DFT results

At the DFT (PBE) level, the MgLi2 (1 0 0) surface [Cmcm] (d_slab = 12.2 Å) shows an electronic DOS in a window of about ±0.4 eV centered on the Fermi energy of 0.546 states/eV per atom.
At the DFT (PBEsol) level, the WSiC2 (11-20) surface [R3m] (d_slab = 6.2 Å) shows an electron affinity χ of 4.78 eV.
According to DFT-LDA, Mo2NbTaO11 [R3m] (remark: doubtful: it includes the strain energy of another functional's geometry) has an E_f of -2.64 eV per atom.
At the DFT-LDA level, WSTe [R3m] shows a volume per atom of 20.2 Å³ per atom.
According to DFT (PBE), Ta6Fe7 [R-3m] has an electronic DOS in a window of about ±0.4 eV centered on the Fermi energy of 0.985 states/eV per atom, a spin polarisation of the electronic states near the Fermi level of -8.14 % and a max. atomic spin moment m_s of 1.444 Bohr magnetons.
According to DFT (PBE), Cl incorporated on the S sublattice (6-fold site) in Nb3S4 [P63/m] (1 of 16 replaced) (remark: doubtful) has an electronic DOS in a window of about ±0.4 eV centered on the Fermi energy of 0.331 states/eV per atom.
At the r2SCAN meta-GGA level, the MoW2Ge2Si4 (0 1 0) surface [Imm2] (d_slab = 9.8 Å) shows a work function φ of 4.90 eV.
According to r2SCAN meta-GGA, a neutral Mg-on-Si antisite in SnMg2SiN4 [I-4] (supercell size: 32 atoms) has a total spin moment m_s of the cell of 2 Bohr magnetons and a max. atomic spin moment m_s of 0.269 Bohr magnetons.
At the DFT-LDA level, a free-standing 2D crystal of SnSeTe [P3m1] (2-layer) (remark: doubtful) shows a work function φ of 5.22 eV.
At the DFT (PBE) level, N incorporated on the Ga sublattice (next to 2 Ge) in Ga13Ge2 [R-3m] (1 of 26 replaced) (remark: doubtful) shows a substitutional energy of 1.41 eV.
At the RPBE+D3 level, a neutral Bi-on-Se antisite (next to 1 Bi and 5 Sb) in BiSb3Se2Te4 [P1] (supercell size: 30 atoms) shows a calculated E_gap (HOMO-LUMO) of 0.000 eV.
According to r2SCAN meta-GGA, a neutral C interstitial in Ti2CS MAX phase (supercell size: 32 atoms) has an electronic DOS in a window of about ±0.4 eV centered on the Fermi energy of 0.333 states/eV per atom.
Measurements on Mg3As2 (Pn-3m) find a volume of 22.70 Å³/atom (diffraction). At the SevenNet-0 (machine-learned potential) level, Mg3As2 [Pn-3m] shows a volume per atom of 24.1 Å³ per atom.
According to DFT (PBE), a slab model of the (100) surface of CuAu2Pt3 (with a thickness of about 9 Å, orientation given in the ordered crystal's own axes) (remark: doubtful) has an electronic DOS in a window of about ±0.2 eV centered on the Fermi energy of 0.708 states/eV per atom.
According to WC, the wurtzite magnesium telluride (10-10) surface [P63mc] (d_slab = 4.0 Å) has an electron affinity χ of 3.01 eV.
When Y2O3 (cubic, Ia-3) is measured, the formation enthalpy is -455.4 kcal/mol, or -3.95 eV/atom (298 K). According to DFT-LDA, yttrium oxide [R-3c] has an E_f of -3.95 eV per atom.